Calculations on orthorhombic TiV₂NbSi₈ (Pmm2) (under biaxial strain of -2% in the (001) plane) with r2SCAN yield a mean atomic volume of 13.4 Å³ per atom.
As measured, Co (Fm-3m) has a volume of 11.13 Å³/atom (291 K, diffraction). Calculations on dhcp Co with EAM (force field) yield a mean atomic volume of 11.2 Å³ per atom.
With PBE0@PBE, we obtain for tetragonal Ga₃P₂As (P4̄m2) (under uniaxial strain of +0.75% in the [100] direction) a calculated VBM–CBM gap of 2.70 eV.
Calculations on Mn6FeNi7 (P4/mmm) (-4.5% biaxial strain in the (001) plane, other dimensions held) with PW91 yield a net spin moment of 2.11 μB/atom.
In experiments on unstrained NbN (P-6m2), the volume is 10.44 Å³/atom (diffraction). Calculations on WC-type NbN (P6̄m2) (under uniaxial strain of +2% in the [0001] direction) with PET-MAD-S 1.6 (machine-learned potential) yield a mean atomic volume of 11.1 Å³ per atom.
With PBE, we obtain for trigonal WMo₃N₄ (P3m1) (ordered, space group P3m1, 12% unlike pairs) an average DOS within approximately ±0.4 eV of the Fermi level of 0.379 states/eV per atom.
Measurements on unstrained BP (adamantine, F-43m) find a band gap of 2.0 eV (300 K). Calculations on hexagonal BP (P6̄m2) (under biaxial strain of +1% in the (0001) plane) with LDA (remark: doubtful: the k-points may have missed a band edge, or a crossing of bands) yield a calculated VBM–CBM gap of 0.52 eV.
With PET-OMAD-S+D3(BJ) (machine-learned potential), we obtain for trigonal InGaSe₂ (P3̄m1) (under biaxial strain of -1.2% in the (0001) plane) (remark: without LO-TO splitting) a highest-frequency Γ mode without LO–TO splitting of 275 cm-1.